First-principles data

With DFT-r2SCAN, we obtain for the (310) face of HgCd<sub>2</sub>Te<sub>3</sub> (mercury cadmium telluride) (space group #36) a surface energy of 0.19 J/m².

Calculations on BaCaTi<sub>2</sub>O<sub>6</sub> (barium calcium titanium oxide) (space group #107) with r2SCANh yield an electronic permittivity of 4.83, a lowest optical vibration at Γ of -65 cm⁻¹ and a highest vibration at Γ, with the longitudinal shift of 839 cm⁻¹.

With anisotropic Eliashberg theory in r2SCAN, we obtain for D022 TiAl3 (space group I4/mmm) (spin-orbit: if heavy) a superconducting temperature by anisotropic Eliashberg theory in r2SCAN, with any correction for spin-orbit coupling of 0.0 K.

Calculations on Ag2InGaTe2Se2 (space group C2) (temperature: 300) with DFT-HSE06 yield a lattice thermal conductivity along c at 300 K by the Boltzmann equation in HSE06 of 0.91 W/(m K).

With r2SCAN+DMFT at 600 K with a fixed double counting, we obtain for Fe<sub>3</sub>AlSi<sub>2</sub> (iron aluminum silicide) (space group #123) a resistivity's change with a tenth of the assumed scattering rate of 86 %.

With DFT-r2SCAN, we obtain for B3 AlAs a lattice thermal conductivity in its best direction at 300 K by the Boltzmann equation in r2SCAN of 102.14 W/(m K).

With r2SCAN+U, quasi-harmonic to first order, we obtain for MgMnO<sub>3</sub> (magnesium manganese oxide) (space group #148) a mean linear thermal expansion at 300 K by r2SCAN+U of 7.2 10⁻⁶/K, a mean linear thermal expansion from 300 to 1000 K by r2SCAN+U of 9.2 10⁻⁶/K, a mean Grüneisen parameter at 300 K by r2SCAN+U of 1.24 and a thermal pressure coefficient at 300 K by r2SCAN+U of 3.74 MPa/K.

Calculations on Cu<sub>3</sub>RuO<sub>6</sub> (copper ruthenium oxide) (space group #148) with Meep, on r2SCAN yield a wire-grid extinction ratio at 248 nm of 17.2 dB and a wire-grid transmittance at 248 nm of 44 %.

With AMSET without the carriers' screening of phonons (r2SCAN's bands fitted to HSE06's, with spin-orbit coupling), we obtain for Pb<sub>2</sub>Bi<sub>2</sub>Te<sub>4</sub>Se (space group #164) a mobility of electrons at 600 K by AMSET of 72 cm²/(V s), a peak power factor with electrons at 600 K by AMSET of 27.7 μW/(cm K²), a Seebeck coefficient with 10¹⁹ electrons per cm³ at 600 K by AMSET of -250 μV/K, a peak figure of merit with electrons at 600 K for an assumed lattice of 0.59, a mobility of electrons at 600 K by AMSET along the second-best axis of 101 cm²/(V s) and a rate at which polar phonons scatter electrons in the pure crystal at 600 K of 94.9 per ps.

Calculations on CuP<sub>2</sub> (copper phosphide) (space group #14) with HSE06+D3 yield a computed least direct gap of 1.57 eV, a density of 4.52 g/cm³ and an energy above competing phases of -52 meV/atom. Measurements on it find a density of 4.2 g/cm³.

With DFT-r2SCAN, we obtain for ScHf<sub>5</sub>Si<sub>4</sub> (scandium hafnium silicide) (space group #38) a volume of 18.1 Å³ per atom.

Calculations on zinc-blende InAs with DFT-r2SCAN yield a volume of 28.5 Å³ per atom. In experiments on it, the volume is 27.79 Å³/atom (diffraction).

Calculations on Bi24V2O41 (space group P222) with DFT-PBEsol yield a density of 9.01 g/cm³ and an energy above competing phases of 2 meV/atom.

Calculations on L21 Co<sub>2</sub>FeGe with r2SCAN, with independent particles yield a film's extinction coefficient k at 193 nm of 2.04, a film's refractive index n at 193 nm of 2.20 and a thickness for an optical density of 3 at 193 nm of 51 nm.

Calculations on CdIn<sub>4</sub>Sb<sub>4</sub>S (space group #160) with r2SCAN+rVV10, quasi-harmonic to first order yield a thermal expansion along c at 300 K by r2SCAN of 4.5 10⁻⁶/K.

Calculations on Mn<sub>4</sub>Co<sub>5</sub>Ga intermetallic (space group #166) with DFT-r2SCAN (remark: the magnetic order is undecided) yield a largest atomic moment of 3.16 μB, a magnetisation of 0.00 T, a size of the spin polarisation at Fermi level of 0.00 % and a lead of parallel spins over the best other order of -2 meV per magnetic atom.

Calculations on AgZnGaS<sub>3</sub> (silver zinc gallium sulfide) (space group #8) with Boltzmann equation in r2SCAN+rVV10 yield a share of the lattice thermal conductivity that is tunnelling between modes in r2SCAN with dispersion forces at 300 K of 3.41 %, a ratio of the best direction's lattice thermal conductivity to the worst's at 300 K by the Boltzmann equation in r2SCAN of 1.35, a lattice thermal conductivity in its worst direction at 300 K by the Boltzmann equation in r2SCAN of 2.69 W/(m K), a mean width of the phonons, as a share of their frequency, in r2SCAN with dispersion forces at 300 K of 2.6 % and a mean lattice thermal conductivity at 300 K by the Boltzmann equation in r2SCAN of 3.06 W/(m K).

Calculations on Y<sub>3</sub>Ag<sub>4</sub>Sn<sub>4</sub> intermetallic (space group #12) with DFT-r2SCAN yield a phonon-limited resistivity at 300 K of 26.6 μΩ cm.

With DFT-r2SCAN, we obtain for Sc<sub>3</sub>SiTe<sub>2</sub> (space group #12) a magnetic moment of 0.00 μB per atom.

With DFT-r2SCAN, we obtain for the (110) surface of Ba5Bi2O2 (space group Cc) a surface energy of 0.49 J/m².

With DFT-r2SCAN, we obtain for LaMg<sub>8</sub>Al<sub>4</sub> intermetallic (space group #139) a bulk modulus of 53 GPa.

With DFT-HSE06, we obtain for Zn<sub>3</sub>TeSe<sub>2</sub> (space group #9) a computed band gap of 2.13 eV.

With Boltzmann equation in the hybrid HSE06, we obtain for LuSe<sub>2</sub> (lutetium selenide) (space group #12) (temperature: 300) a mean lattice thermal conductivity at 300 K by the Boltzmann equation in HSE06 of 3.84 W/(m K), a lattice thermal conductivity in its worst direction at 300 K by the Boltzmann equation in HSE06 of 1.39 W/(m K), a ratio of the best direction's lattice thermal conductivity to the worst's at 300 K by the Boltzmann equation in HSE06 of 3.89, a mean width of the phonons, as a share of their frequency, at 300 K by the Boltzmann equation in HSE06 of 1.60 % and a share of the lattice thermal conductivity that is tunnelling between modes at 300 K by the Boltzmann equation in HSE06 of 1.96 %.

Calculations on a (10-10) slab of intermetallic NdFe4Co (space group P-6m2, No. 187) with DFT-r2SCAN yield a surface energy of 1.76 J/m².